Calculated properties

Crystal	Symmetry	observed	Theory	Remark	Calculated band gap [eV]
Ga4SiS4	#205	-	HSE06	-	3.1
Li2TlAlS4	I-4	-	HSE06	-	3.1
SnPtS	#29	-	r²SCAN	-	0.8
ZrSc2Te3	#194	-	r²SCAN	-	0.0
Tc3ThC	#221	-	GGA-PBEsol	-	0.0
CdSbS2Cl	#62	-	HSE06	-	2.4
Al2Sc3C2O2N	#166	-	r²SCAN	-	0.4
BeAu3Na2	#166	-	r²SCAN	-	0.0
Au2CdO4	#88	-	HSE06	-	3.0
Ge3Te2Se	#156	-	HSE06	-	0.5
PbP2O6	#14	-	r²SCAN	-	5.0
Ni2TbP2	#139	-	r²SCAN	4f levels left out	0.0
BiCaO2Cl	#11	-	HSE06	-	4.5
LiHgTa2O6	R-3	-	HSE06	-	4.2
FeSbTe	P21/c	-	r²SCAN	-	0.7
lithium strontium germanate	#121	-	HSE06	-	6.1
germanium dibromide	#166	-	HSE06	-	3.0
Cs2TiW3O12	R-3m	CsTi0.5W1.5O6 (alloy, Fd-3m): band gap = 3.5 eV (diffuse reflectance)	HSE06	-	3.9
Ca3AsN	#74	-	HSE06	-	1.6
CaCuSi	P-6m2	-	r2SCAN+rVV10	-	0.0
GaLa3N	#63	-	r²SCAN	-	0.0
BeAl2SiN4	I-4	-	HSE06	-	4.7
Sn4As3	#166	band gap = 0 eV (laitakarite type, a metal, no gap)	r²SCAN	-	0.0
SnGaSbO6	#149	-	HSE06	-	2.9
Be3ZnTe4	#115	-	HSE06	-	2.6
KNaB2C2N2H6	#164	-	HSE06	-	7.0
Th3O4Br4	#12	-	HSE06	-	5.4
Rb2PdC2	P-31m	Rb2PdC2 (P-3m1): optical gap = 2.77 eV (at the absorption edge's inflection point, at an unstated temperature, by diffuse reflectance, on a powder)	HSE06	-	2.6
Bi2LuS4Cl	#12	-	HSE06	-	2.5
WSc2O6	#162	-	DD-r2SCANH with spin-orbit coupling	-	4.2
Pt3Mg2O8	#166	-	r²SCAN	-	2.2
ULa2O6	#164	-	r²SCAN	-	1.8